compound & symmetry & system & lab value & functional & remark & result \\
\hline
WHf3Se2Te6 & P3m1, no. 156 & - & - & HSE06 & - & computed VBM–CBM gap 0.00 eV \\
LaPb3 & Pm-3m, no. 221 & - & volume = 30.16 Å³/atom (diffraction) & CHGNet 0.3.0 (machine-learned potential) & - & volume per atom 30.9 A^3/atom \\
LaYbAl2O6 & P-3m1, no. 164 & - & - & PBEsol & - & crystallographic density D_x 6.268 g/cm³; nearest-neighbor distance averaged over all atoms 1.938 Å; a-axis lattice constant 3.531 Å; length of lattice vector c 11.33 Å; average nearest-neighbor distance at the 6-coordinate La site 2.346 Å \\
La3Ti2N3O4 & I-4m2, no. 119 & under uniaxial strain of -1.5% in the [001] direction & - & PBEsol0 & - & computed E_g (direct) 2.851 eV \\
InGaAlP3 & P3m1, no. 156 & - & - & PET-MAD-S 1.6 (machine-learned potential) & - & wavenumber of the lowest-lying optical phonon at the Brillouin zone centre (negative if imaginary) 58.52 1/cm \\
InAlSb2 & P-4m2 & +1.5% biaxial strain in the (001) plane, other dimensions held & - & PET-OMat-S (machine-learned potential) & - & E(ε) − E(0) 4.310 meV atom⁻¹; direction-averaged in-plane stress σ_ip (positive for tension) 1.334 GPa \\
Ge2BiGaS5 & P3m1, no. 156 & - & - & r2SCAN+rVV10 & - & crystallographic density D_x 4.816 g/cm³; nearest-neighbor distance averaged over all atoms 2.514 Å; a-axis lattice constant 3.669 Å; length of lattice vector c 17.28 Å; d_avg (S site to first-shell neighbours) 2.716 Å \\
cubic MoC & Fm-3m, no. 225 & constrained to the NbC lattice & - & PW91 & - & DOS near E_F (about ±0.2 eV) 0.731 states/eV per atom; average v_F 5.120 10⁵ m/s; largest local magnetic moment (spin contribution) 0.000 Bohr magnetons \\
InScO3 & C2/m, no. 12 & - & - & SevenNet-0+D3(BJ) (machine-learned potential) & - & ΔH_f -2.60 eV atom⁻¹ \\
LuFe4P12 & Im-3, no. 204 & - & - & PET-OMat-S (machine-learned potential) & - & Hill-averaged shear modulus G_H 116.5 GPa; Hill-averaged Young's modulus 278.1 GPa; C11 312.8 GPa; C12 70.93 GPa; C44 113.5 GPa; Voigt-Reuss-Hill Poisson ratio ν_VRH 0.194 \\
InScAl2N4 & Pm, no. 6 & constrained to the InGaAl2N4 lattice & - & PBEsol & doubtful & hole effective mass m_h* harmonically averaged over directions 1.630 m_0 \\
FeCoNi2 & Cm, no. 8 & - & - & MACE-MPA-0 (machine-learned potential) & - & volume per atom 11.2 A^3/atom \\